Crystal & Space group & Case & experiment & Theory & Remark & Result \\
\hline
TiAlN₂ & P-4m2 & - & - & TPSS & doubtful: it includes the strain energy of another functional's geometry & formation energy -1.22 eV/atom \\
MnTe₂ & Pa-3 & - & - & HSE06 hybrid DFT & - & magnetic moment 0.34 μB/atom \\
beta-Si₃N₄ & - & initialized in the P63/m phase & highest zone-centre phonon 1047 cm⁻¹ (Raman) & DFT (PBE) & without LO-TO splitting & highest zone-center phonon 1027 cm-1 \\
AgAu₆In₅ & P3m1 & - & - & DFT (PBEsol) & - & calculated band gap 0.00 eV \\